r²SCAN+rVV10 gives α-ThCl<sub>4</sub> a mean Bader basin volume (Th) of 19.1 Å³ and a mean Bader basin volume (Cl) of 28.2 Å³. r2SCAN gives ZrCoIrAl (F-43m, No. 216) a unscreened plasma energy of free electrons of 3.30 eV, a lowest plasmon of 16.40 eV, a sunlight absorbed by an opaque piece of 55 %, a daylight through a 10 nm film of 26 % and a mean interband ε2 from 800 to 2500 nm of 19. r2SCAN gives FrAmF<sub>6</sub> (R-3, No. 148) a mean Bader charge (Fr) of 0.98 e, a mean Bader charge (Am) of 2.80 e and a mean Bader charge (F) of -0.63 e. r²SCAN + SOC predicts that C<sub>11</sub>H<sub>16</sub>N<sub>2</sub>O<sub>2</sub>S (P-1, No. 2) has a r2SCAN gap with the coupling of 3.44 eV. HSE06 gives RbTl<sub>2</sub>WF<sub>6</sub> (C2/m, No. 12) a theoretical least direct gap of 1.50 eV. r²SCAN+rVV10 predicts that RbGdS<sub>2</sub> (R-3m, No. 166) has a field gradient Vzz (Rb) of -6.46 ×10²¹ V/m², a field gradient's asymmetry (Rb) of 0.00, a quadrupole coupling size (Rb) of 20.8 MHz, a highest NQR line (Rb) of 10.4 MHz, a field gradient Vzz (Gd) of 5.09 ×10²¹ V/m² and a field gradient's asymmetry (Gd) of 0.01. r²SCAN+U shifted to the HSE06 gap predicts that CaLaCr<sub>2</sub>O<sub>6</sub> (Pmn2<sub>1</sub>, No. 31) has a refractive index at long wavelengths of 2.70, an electronic permittivity of 7.30, a birefringence at long wavelengths of 1.084, a birefringence at 589 nm of 1.415, an onset of direct absorption at 1 per μm of 1.68 eV and a theoretical onset above band gap of 0.03 eV. r2SCAN predicts that Sc<sub>2</sub>WRu<sub>5</sub>B<sub>2</sub> (P4/mbm, No. 127) has a bulk modulus of 254 GPa. r²SCAN+rVV10 gives C<sub>32</sub>H<sub>20</sub>N<sub>4</sub> (P-1, No. 2) a gap slope with pressure of -207 meV/GPa, a theoretical gap slope with log volume of 2.25 eV, a theoretical least direct gap slope with log volume of 1.37 eV and a hydrostatic bulk modulus of 10.9 GPa. r2SCAN gives TaZn<sub>2</sub>Ga<sub>4</sub> (I4/mmm, No. 139) a states at the Fermi level per eV per atom of its element (Ta 5d) of 0.57, a states at the Fermi level per eV per atom of its element (Zn 3d) of 0.014, a states at the Fermi level per eV per atom of its element (Ga 4s) of 0.077 and a states at the Fermi level per eV per atom of its element (Ga 4p) of 0.29. r²SCAN+U+rVV10 predicts that CsCuNiCl<sub>6</sub> (C2, No. 5) has an electron effective mass of 2.70 m_e. r2SCAN gives Cu<sub>2</sub>O(SO<sub>4</sub>) (Pnnm, No. 58) a magnetic moment of 0.00 μB/atom. Measurements on CuS0.5O2.5 (alloy, C2/m) find a saturation moment per atom of 0.0575 μB (along b, 1.5 K, neutron diffraction).